First-principles data

According to PBEsol, SnGeSi2O8 in Imm2 (+2% biaxial strain in the (001) plane) has a calculated smallest direct gap of 2.409 eV.

At the PBEsol level, GeS in R3m shows a calculated smallest direct gap of 0.282 eV. In the lab, GeS (Pnma) shows a smallest direct gap of 1.59 eV (single crystal, 295 K, photoreflectance).

According to r2SCAN, As₂Zn₃ in P4₂/nmc (constrained to the Zn₃P₂ lattice) (remark: doubtful: a control may not isolate what it is meant to, or may not be quite as described) has a calculated smallest direct gap of 0.308 eV. In the lab, unstrained As2Zn3 (I41/acd) shows a band gap of 1.0 eV.

According to HSE06, Ba4PbO5 in I4/mmm has a calculated smallest direct gap of 1.918 eV.

According to r2SCAN+D3(BJ), Al₂AsP in P3m1 (uniaxial strain ∥ [0001]: +1%) has a calculated smallest direct gap of 2.525 eV.

At the GW (G0W0 from PBE) level, O₇ScSi₂Y in C2 ((001) biaxial strain, ε = +3.6%) shows a calculated smallest direct gap of 7.175 eV.

At the PBE0@PBE level, HgTe in P3221 shows a calculated smallest direct gap of 1.877 eV. Measurements on HgTe (zincblende, F-43m) find a band gap of 0.0 eV (298 K, zero-gap, direct).

According to GFN1-xTB (tight binding), B₄N₃P in P3m1 has a calculated smallest direct gap of 1.831 eV.

According to LDA, AlAs₂Ga₂Sb in Cm ((001) biaxial strain, ε = +2%) has a calculated smallest direct gap of 0.452 eV.

According to HSE06@PBE, wurtzite ZnSe in P63mc (-0.8% uniaxial strain along [0001]) has a calculated smallest direct gap of 2.199 eV. Experiment gives unstrained ZnSe (wurtzite, P63mc) a band gap of 2.8 eV.

At the PBEsol level, HfZr2TiO8 in Pm (+1.2% biaxial strain in the (001) plane) shows a calculated smallest direct gap of 3.070 eV.

At the HSE06 level, NbO₆Pb₂Y in P4/mmm (constrained to the ScPb₂NbO₆ lattice) shows a calculated smallest direct gap of 2.110 eV.

At the HSE06 level, O₃SrTi in R3m (constrained to the BaTiO₃ lattice) shows a calculated smallest direct gap of 4.508 eV. Experimentally, unstrained O3SrTi (cubic perovskite, Pm-3m) has a smallest direct gap of 3.75 eV (Γ-Γ).

According to PBE, NaInClBr in P4mm has a calculated smallest direct gap of 2.523 eV.

At the LAK level, cubic BaO₃Sn in Pm3̄m shows a calculated smallest direct gap of 2.078 eV. Experiment gives it a smallest direct gap of 3.5 eV (single crystal, onset of direct absorption, approximate, ellipsometry).

According to GW (G0W0 from PBE), HfO₈Si₃ in C2/m has a calculated smallest direct gap of 5.706 eV.